rhombohedral graphite (carbon) (space group #166), at 4.5 GPa | r2SCAN+rVV10 | lattice parameter a 2.449 angstrom | unit-cell parameter c 9.300 angstrom | crystal density 2.478 g/cm3 | mean nearest-neighbour distance 1.414 angstrom | minimum first-shell distance around C 1.414 angstrom | distance from C to its farthest first-shell neighbor 1.414 angstrom; vs measured: C (graphite, P63/mmc) at ambient pressure: density 2.22 g/cm³ (theoretical density); C (rhombohedral graphite, R-3m) at ambient pressure: a = 2.46, c = 10.061 Å (hexagonal axes, X-ray diffraction)
K2O (potassium monoxide) (space group #136) | DFT-PBEsol (remark: doubtful) | average high-frequency dielectric constant 3.609 | directionally averaged long-wavelength refractive index 1.900
YAlF6 (space group #225), -3% biaxial strain in the (001) plane | DFT-PBEsol (remark: without LO-TO splitting) | maximum zone-center phonon frequency (no LO-TO splitting) 722 cm⁻¹
Mn4Pd3Fe (space group #123) | PET-OMat-S (machine-learned potential) (remark: without LO-TO splitting) | maximum zone-center phonon frequency (no LO-TO splitting) 247 cm⁻¹
BaCu2GeS3Se (space group #1), +1% biaxial strain in the (100) plane | DFT-r2SCAN | computed energy band gap 1.09 eV
Ag2CdGeCl6 (space group R3) | DFT (LDA) | computed minimum vertical band gap 2.485 eV
La5YAu4Ga2 (space group #107) | optB86b-vdW (remark: doubtful: the average over energy may be far from the value at the Fermi level itself, and can even change the other way) | electronic DOS in a window of about ±0.4 eV centered on the Fermi energy 0.875 states/eV per atom
Zr4V4SiGe3 (space group #107) | PET-MAD-S 1.6 (machine-learned potential) (remark: without LO-TO splitting) | maximum zone-center phonon frequency (no LO-TO splitting) 344 cm⁻¹
ScHfIr2 (space group Cmmm) | DFT-PBEsol (remark: without LO-TO splitting) | maximum zone-center phonon frequency (no LO-TO splitting) 271 cm⁻¹
Rb2Na2MgZn3As4 (space group #42) | PBE0-1/3 (remark: doubtful: it includes the strain energy of another functional's geometry) | mixing energy relative to RbNaMg2As2 and RbNaZn2As2 in the P4mm structure -2.569 meV per atom
2H-WS2 (space group P63/mmc), -2% biaxial strain in the (0001) plane | rev-vdW-DF2 | lowest Γ-point phonon frequency excluding acoustic modes (imaginary reported as negative) 26.44 cm⁻¹ | Tr(κ_L)/3 at 300 K 142.9 W/m-K | lattice thermal conductivity κ_⊥ (normal to c) at 300 K 212.8 W/m-K | c-axis component of the lattice thermal conductivity tensor at 300 K 3.000 W/m-K | mean κ_lat of the monoisotopic crystal at T = 300 K 199.2 W/m-K; vs measured: unstrained WS2 (P63/mmc): thermal conductivity 53 W/(m K) (bilayer), thermal conductivity 124 W/(m K) (in the basal plane, 295 K), thermal conductivity 2.9 W/(m K) (along c, 295 K, frequency-domain thermoreflectance)
TaTi2Ni6Al3 (space group #71) | DFT-PBEsol | average volume per atom 12.6 Å^3/atom
La2GaAl2Ge (space group #187), -0.5% biaxial strain in the (0001) plane | HISS+SOC | computed energy band gap 0.00 eV
CrPd3 (space group #221), on the lattice of CrRh3 | DFT (LDA) | electronic DOS in a window of about ±0.2 eV centered on the Fermi energy 1.078 states/eV per atom | avg. Fermi velocity v_F 2.788 10⁵ m/s | spin polarisation near the Fermi level 64.42 % | largest on-site spin moment 2.290 μB
K2SnGeBr6 (space group R3) | DFT-PBEsol | electron band mass 0.27 m_e
Ti2PtSi2 (space group P4/mbm) | PET-OMat-S (machine-learned potential) | average volume per atom 14.9 Å^3/atom
Ruddlesden-Popper Sr3Fe2O6, +1.5% shear strain between [001] and [110] | DFT-PBEsol (remark: not the ground state) | electronic DOS in a window of about ±0.4 eV centered on the Fermi energy 0.418 states/eV per atom | spin polarisation near the Fermi level -64.01 % | largest on-site spin moment 3.236 μB | elastic strain energy 0.549 meV per atom | shear stress component 0.887 GPa
Hf4VRu (space group #123) | DFT (LDA) (remark: not the ground state) | net magnetization 0.36 μB per atom
K2NiF4-type rubidium tetrafluorozincate | DFT-r2SCAN | lowest Γ-point phonon frequency excluding acoustic modes (imaginary reported as negative) 78.79 cm⁻¹
Ca2Sn3Zn (space group P1) | HISS | average volume per atom 26.5 Å^3/atom
SrCu2SiSe4 (space group I-42m) | MACE-MPA-0 (machine-learned potential) (remark: without LO-TO splitting) | maximum zone-center phonon frequency (no LO-TO splitting) 380 cm⁻¹
Sr2Sc3InO8 (space group #8), +1.5% biaxial strain in the (100) plane | DFT-PBEsol (remark: without LO-TO splitting) | maximum zone-center phonon frequency (no LO-TO splitting) 629 cm⁻¹
Zn5SSe4 (space group #119) | PET-MAD-S 1.6 (machine-learned potential) | lowest Γ-point phonon frequency excluding acoustic modes (imaginary reported as negative) 55.46 cm⁻¹ | Tr(κ_L)/3 at 300 K 15.95 W/m-K | lattice thermal conductivity κ_⊥ (normal to c) at 300 K 17.82 W/m-K | mean κ_lat of the monoisotopic crystal at T = 300 K 16.69 W/m-K
WPd2 (space group #71) | DFT-PBEsol (remark: without LO-TO splitting) | maximum zone-center phonon frequency (no LO-TO splitting) 228 cm⁻¹
Mg4GeTe3S2 (space group #8) | EV93 | computed minimum vertical band gap 0.899 eV
BeZnS2 (space group #26) | r2SCAN+rVV10 | computed energy band gap 3.68 eV
Ca2V2O7 (calcium pyrovanadate) (space group #2), +3% uniaxial strain along [010] | r2SCAN+D3(BJ) | average high-frequency dielectric constant 3.732 | directionally averaged long-wavelength refractive index 1.932
ScCu2Sn3 (space group P6/mmm) | DFT (LDA) (remark: without LO-TO splitting) | maximum zone-center phonon frequency (no LO-TO splitting) 233 cm⁻¹
Y2ZrAg3 (space group #164) | N12 | formation energy from the elements -0.10 eV/atom
NiSn (space group #194) | HISS | electronic DOS in a window of about ±0.2 eV centered on the Fermi energy 0.362 states/eV per atom | avg. Fermi velocity v_F 10.28 10⁵ m/s
CaZnO2 (space group P3121) | optB86b-vdW | formation energy from the elements -2.32 eV/atom
SrCaBi2O6 (space group #146), -2.25% biaxial strain in the (10-10) plane | DFT-HSE06 | computed minimum vertical band gap 3.721 eV | elastic strain energy 6.680 meV per atom | ⟨σ_∥⟩ (tension positive) -3.205 GPa